Ag3 In1 O2 (space group Cmme, no. 67), at 6 GPa by r2SCAN -> electronic density of states near the Fermi level (within about 0.4 eV) 0.166 states/eV per atom
C7 Co2 Sc5 (space group Cmmm, no. 65) by PBE -> net magnetic moment μ 0.00 μ_B/atom
O8 Si3 Ti1 (space group C2, no. 5), on the lattice of GeSi3O8 by PBE -> average nearest-neighbor distance 1.644 Å, average of the 4 shortest interatomic distances from the Ti site 1.814 Å
Co1 Mn1 Ni1 Si1 (space group F-43m, no. 216) by rVV10 -> volume 11.5 A^3/atom
H4NF (space group P63mc) by PBE (remark: without LO-TO splitting) -> ω_max(Γ) 3125 1/cm [experimental value: highest zone-centre phonon 2876 cm⁻¹ (powder, Raman spectroscopy)]
Fe3PdPt3Ni5 (space group Pmmm) by revPBE -> electronic density of states near the Fermi level (within about 0.4 eV) 0.932 states/eV per atom, near-E_F spin polarization -51.54 %, largest local magnetic moment (spin contribution) 3.077 μ_B
Al1 B1 N2 (space group Amm2, no. 38), at 2 GPa by optB88-vdW -> harmonic mean of the directional hole effective masses 1.127 m_0
C2 Co6 Pt1 Ru1 (space group P4/mmm, no. 123) by PBEsol -> calculated bandgap energy 0.00 eV